DFT results

Calculations on trigonal PdTl2Te3 (P-3m1, trigonal) with linear response in r2SCAN yield an electron-phonon coupling λ in r2SCAN of 0.78.
Calculations on tetragonal GaHgBa4 (P4/mmm, tetragonal) with linear response in r2SCAN yield an electron-phonon coupling λ in r2SCAN of 0.32.
Calculations on YMgRh4 (P63mc) with linear response in r2SCAN yield an electron-phonon coupling λ in r2SCAN of 0.28.
With linear response in r2SCAN, we obtain for orthorhombic Ir2BaH7 (Cmmm, orthorhombic) an electron-phonon coupling λ in r2SCAN of 0.42.
Calculations on antiperovskite La3AlN (Pm-3m) with linear response in r2SCAN yield an electron-phonon coupling λ in r2SCAN of 0.37.
With linear response in r2SCAN, we obtain for rhombohedral Al8CdAg (R3m, rhombohedral) an electron-phonon coupling λ in r2SCAN of 0.40.
With linear response in r2SCAN, we obtain for hexagonal Pb2RuZr6 (P-62m, hexagonal) an electron-phonon coupling λ in r2SCAN of 0.93.
Calculations on orthorhombic WNb2 (Cmme, orthorhombic) with linear response in r2SCAN yield an electron-phonon coupling λ in r2SCAN of 0.97.
Calculations on Zr4TcOs3 (Im-3m) with linear response in r2SCAN yield an electron-phonon coupling λ in r2SCAN of 0.10.
With linear response in r2SCAN, we obtain for Ti2Cu2SiP (P4mm) an electron-phonon coupling λ in r2SCAN of 0.25.
With linear response in r2SCAN, we obtain for ZrAs2 (P4/nmm) an electron-phonon coupling λ in r2SCAN of 0.52.
With linear response in r2SCAN, we obtain for LaRh3B2 (P6/mmm) an electron-phonon coupling λ in r2SCAN of 0.85. Experimentally, LaRh3B2 (P6/mmm) has an electron–phonon coupling constant of 0.43 (hexagonal kagome-layered structure, by McMillan's formula, heat capacity with McMillan formula).
With linear response in r2SCAN, we obtain for cubic TlHg3 (Pm-3m, cubic) an electron-phonon coupling λ in r2SCAN of 1.32.
Calculations on tetragonal Pt4RhCeSi (P4/mmm, tetragonal) with linear response in r2SCAN yield an electron-phonon coupling λ in r2SCAN of 0.11.
With linear response in r2SCAN, we obtain for cubic ZnPdNa2H6 (Fm-3m, cubic) an electron-phonon coupling λ in r2SCAN of 0.53.
Calculations on orthorhombic IrLi2N (Immm, orthorhombic) with linear response in r2SCAN yield an electron-phonon coupling λ in r2SCAN of 0.38.